First-principles data

PBEsol, quasi-harmonic to first order gives LuZn12 (space group I4/mmm) an average linear thermal expansion coefficient at 300 K (PBEsol) of 20.3 ppm/°C, a thermodynamic Gruneisen parameter γ$_{th}$ from PBEsol at T = 300 K of 2.13 and an isochoric thermal pressure coefficient at 300 K calculated with the PBEsol functional of 5.79 MPa/K.
r2SCAN+rVV10 predicts that NaSnS$_{2}$ (space group #166) has a magnetic moment per atom of 0.00 Bohr magnetons per atom.
DFT-r2SCAN predicts that marcasite-type OsP2 (space group Pnnm) (temperature: 300) has a phonon thermal conductivity κ$_{ph}$ in the direction where it is highest, from the Boltzmann equation with r2SCAN at 300 K of 40.38 W/m·K, an isotopically pure average lattice thermal conductivity at 300 K (r2SCAN, BTE) of 39.79 W/m·K, a four-phonon contribution to the total scattering rate of heat-carrying phonons at 300 K (BTE, r2SCAN) of 1 % and a phonon mean free path at 50% cumulative lattice thermal conductivity at 300 K (BTE, r2SCAN) of 172.7 nm.
r2SCAN+rVV10 gives SbBO$_{4}$ (space group #82) a ΔH$_{f}$ of -1.77 eV per atom.
r2SCAN+rVV10 gives Li$_{2}$AcGa (space group #225) a magnetic moment per atom of 0.00 Bohr magnetons per atom.
HSE06+D3 predicts that cesium lead iodide dibromide (space group #74) has a calculated E$_{gap}$ of 2.44 eV.
DFT-r2SCAN predicts that LiBaP (space group #187) has a volume of 25.4 Å^3/atom.
Experimentally, LaCl3 (P63/m) has a band gap of 7.0 eV. an optimally tuned hybrid with spin-orbit coupling gives hexagonal lanthanum trichloride a calculated E$_{gap}$ of 7.25 eV.
DFT-r2SCAN predicts that Nd2TiO2N2 (space group P4/nmm) (no spin) (remark: 4f levels left out) has a calculated E$_{gap}$ of 0.63 eV.
r2SCAN+rVV10 predicts that CuZrTaS$_{5}$ (space group #11) has a magnetic moment per atom of 0.00 Bohr magnetons per atom.
DFT-PBEsol predicts that In3TaSe2 (space group P-6m2) has a ΔH$_{f}$ of -0.43 eV per atom.
DFT-PBE predicts that wurtz-stannite Li$_{2}$CdGeO$_{4}$ has a m*$_{e}$ along the lightest axis of 0.32 mₑ, a largest principal value of the conduction-band effective mass tensor of 0.40 mₑ, a m*$_{DOS}$,e of 0.36 mₑ, an energy of the next band above the CBM at the same k-point, relative to the CBM of 2.66 eV, a closest approach in energy of the next band to the lowest conduction band in the vicinity of the CBM of 2.55 eV and a smallest principal effective mass of holes of 1.38 mₑ.
DFT-r2SCAN predicts that Zr$_{3}$Ga (space group #121) has a volume of 21.3 Å^3/atom.
DFT-r2SCAN predicts that Li$_{2}$Ca (space group #227) has a magnetic moment per atom of 0.00 Bohr magnetons per atom.
r2SCAN+rVV10 predicts that anti-Ruddlesden–Popper Ca$_{4}$As$_{2}$O (space group #139) has a volume of 22.4 Å^3/atom.
r2SCAN+rVV10 gives Nb$_{2}$OS$_{5}$ (space group #2) a theoretical density of 4.11 g cm⁻³ and a cohesive energy of the solid of 5.11 eV per atom.